Simulation summary

crystal, symmetry, system, method, average volume per atom [Å3/atom], measured
Pb2HgO2Cl2, C2/m, -, PBEsol, 21.6, -
CdTl4P4Se, R3m, uniaxially strained by +2.4% along [1-100], PBEsol, 27.7, -
dicobalt nitride, P-31m, -, r²SCAN, 8.9, Co2N (Pnnm): volume = 9.52 Å³/atom (diffraction)
M'-type lutetium tantalate, -, +1% (100) biaxial strain, PET-MAD-S 1.6 (machine-learned potential), 12.0, unstrained LuTaO4 (P2/c): volume = 11.92 Å³/atom (diffraction)
VRu3, Pm-3m, -, r²SCAN, 13.5, -
ordered Ga0.5Al3.5NAs3, Pm, -, PBEsol, 19.4, -
Fe4CoAl2, R-3m, at 6 GPa, LDA, 10.5, -
ordered Cs0.5Na0.5Br, P4/nmm, -, HSE06, 39.5, -